CaSnO3 (space group R-3) by DFT-LDA -> volume per atom 13.1 Å^3/atom [experiment: volume = 13.29 Å³/atom (diffraction)]
Pd7Cd (space group Fm-3m), +1.2% uniaxial strain along [110] by r2SCAN+D3(BJ) -> volume per atom 15.1 Å^3/atom
rhombohedral BaTiO₃, uniaxial [11-20] strain of +1.5% by BEEF-vdW -> volume per atom 13.6 Å^3/atom [experiment: unstrained BaTiO3 (R3m): volume = 12.83 Å³/atom (diffraction)]
P2 S1 Te2 (space group R-3m, no. 166) by HSE06+D3(BJ) -> volume per atom 21.3 Å^3/atom
Al1 Ba1 Sc1 (space group P4/nmm, no. 129) by HSE -> volume per atom 33.3 Å^3/atom
hexagonal Pd₂Ge (space group P-62m, no. 189), ε_biax = +1% in the (0001) plane by SevenNet-l3i5 (machine-learned potential) -> volume per atom 15.5 Å^3/atom
YInSiGeO7 (space group P1) by SevenNet-0+D3(BJ) (machine-learned potential) -> volume per atom 13.1 Å^3/atom
Hf2 Sn3 W1 (space group R-3m, no. 166) by r²SCAN -> volume per atom 20.9 Å^3/atom
Al6 Sn5 (space group R-3c, no. 167) by GGA-PBEsol -> volume per atom 24.7 Å^3/atom
C1 Hf2 Sb1 (space group R-3m, no. 166) by DFT-LDA -> volume per atom 16.8 Å^3/atom
Cd1 Cl6 Cs1 Sc1 (space group P312, no. 149) by DFT-LDA -> volume per atom 30.7 Å^3/atom
Ca5VO6 (space group C2/m), -2% uniaxial strain along [010] by r²SCAN (remark: not the ground state) -> volume per atom 12.9 Å^3/atom
ScMoN3 (space group Ama2) by SCAN+rVV10 -> volume per atom 13.0 Å^3/atom
Cd1 Cu2 Se3 Sn1 Te1 (space group Cm, no. 8), ε_biax = -1.5% in the (010) plane by r²SCAN -> volume per atom 25.5 Å^3/atom
Ag4 Al2 Cu1 Zn1 (space group Cmmm, no. 65) by GGA-PBEsol -> volume per atom 15.1 Å^3/atom
InBNP (space group P3m1), at 2.5 GPa by HSE -> volume per atom 13.5 Å^3/atom
Nb5 Ni1 (space group Cmmm, no. 65) by HSE -> volume per atom 16.6 Å^3/atom [experiment: Nb5 Ni1 (Fd-3m): volume = 16.44 Å³/atom (diffraction)]
elpasolite Cs₂KScCl₆ by PET-OMat-S (machine-learned potential) -> volume per atom 33.9 Å^3/atom
Fe2 Y3 Zn1 (space group P4/mmm, no. 123) by r²SCAN -> volume per atom 21.8 Å^3/atom
SrCdSn (space group P63mc) by HSE -> volume per atom 29.3 Å^3/atom
CuAu-type InGaAs₂, uniaxial [001] strain of +2% by PET-OMat-S+D3(BJ) (machine-learned potential) -> volume per atom 25.9 Å^3/atom
Ge1 O4 Si1 (space group P222₁, no. 17) by MACE-MPA-0 (machine-learned potential) -> volume per atom 16.3 Å^3/atom
As2 Ga1 In4 P3 (space group R3m, no. 160) by GFN1-xTB (tight binding) -> volume per atom 26.0 Å^3/atom
Ba1 Cu3 O5 Sr1 (space group Amm2, no. 38), ε_biax = -1% in the (001) plane by HSE -> volume per atom 14.7 Å^3/atom